First-principles data

Q: What does r²SCAN+U+rVV10 give for MnVO4 in C2/m?
A: The density is 4.02 g/cm³ and the decomposition energy ΔE_d (compound minus competing phases) is 31 meV atom⁻¹.

In the lab, Gd2O2S (P-3m1) shows a volume of 17.15 Å³/atom (293 K, diffraction).
Task: estimate the GGA-PBE result for Gadox (Gd2O2S).
Answer: V/N 17.3 A^3/atom

Q: What does r²SCAN give for Cu3Fe6Ba2As7 in Imm2?
A: The density is 6.34 g/cm³, the decomposition energy ΔE_d (compound minus competing phases) is 62 meV atom⁻¹, the cohesive energy is 3.90 eV/atom and the total density of states (TDOS) at E_F is 0.50 per eV per atom.

Task: estimate the HSE result for CrMnLa2O6 in P-1.
Answer: calculated smallest valence-to-conduction band separation at the same k-point 2.77 eV